Computed values

formula  symmetry  system  method  calculated Eg (direct) [eV]  lab value
ScPtSb  F-43m  on the lattice of ScNiSb  HSE06 hybrid DFT  2.325  -
ScBiO3  Cm  -  DFT (PBE)  2.403  -
Li2HfWO6  R3  -3% [0001] uniaxial strain  HSE06@PBE  5.037  -
rock-salt PbTe  Fm-3m  -  B3LYP  1.754  smallest direct gap 0.32 eV (rocksalt, 300 K)
Mg2SnSiN4  I-4  +2% equibiaxial strain in (001)  DFT (PBE)  2.445  -
ZnPbSSe  P3m1  -  DFT-LDA  1.437  -
K2SeBr6  Fm-3m  +1% uniaxial strain along [110], other dimensions held  PBE0  3.436  -
Ca3SnI8  P3m1  +1% equibiaxial strain in (0001)  HSE06@PBE  2.821  -
HfZr2TiO8  P-42m  +0.75% biaxial strain in the (001) plane  DFT (PBE)  3.343  -
AlBN2  P-4m2  +2% equibiaxial strain in (110)  DFT (PBEsol)  2.932  -
Mg3ZnS4  P-6m2  -  DFT (PBE)  1.717  -
ScAlO3  R32  pressurized to 8 GPa  GW (G0W0@PBE)  7.205  -
ZrTiO4  P-4m2  -  GW (G0W0@PBEsol)  4.056  ZrTiO4 (alloy, Pbcn): band gap 3.65 eV (diffuse reflectance at room temperature)
Pb3Ti2SnO9  P4mm  +0.75% equibiaxial strain in (001)  r2SCAN meta-GGA  2.315  -
double perovskite MgPb2TeO6  Fm-3m  -  LAK  3.487  -
MgZn5S6  P3m1  -  PBE0  4.024  -
H2PbCo2As2O10  C2/m  -  DFT (PBE)  0.452  -
BiGaO3  P63/mmc  -  RPBE  1.879  -
Al2ScInN4  P2/m  uniaxial ε_[001] = +2.4%, ε⊥ = 0  GW (G0W0@PBEsol)  3.011  -
As2SiWO8  Pm  -  HSE06@PBE  3.785  -
Y2HfGeO7  Cm  pressurized to 2.5 GPa  r²SCANh  3.834  -
Pb2ZrTiO6  I4mm  -  HSE06 hybrid DFT  4.327  -
GeBrI  -  sheet, both in-plane lattice constants changed by +1%  r2SCAN meta-GGA  3.036  -
BaSrTiO4  I4mm  -  GW (G0W0@PBE)  3.806  -
mixed-valence perovskite CsAuBr3  -  -  r2SCAN meta-GGA  0.694  band gap 1.6 eV (optical measurement)
BaHfNCl  R3m  -  revTPSS  0.153  -
glaserite K3NaS2O8  -  pressurized to 7.5 GPa  PBE0@PBE  9.212  -
Al3GaP2As2  Fmm2  -  HSE06@PBE  2.155  -
PbO  Cmce  -  HSE06@PBE  2.619  PbO (P4/nmm): smallest direct gap 2.84 eV (300 K, optical absorption)
Si3C5  P-43m  -2.25% biaxial strain parallel to (001), zero out-of-plane strain  GW (G0W0@PBE)  2.025  -
InGaAlAs3  Cm  -  GW (G0W0@PBE)  1.315  -
In2SeS  -  sheet  HSE06 hybrid DFT  2.807  -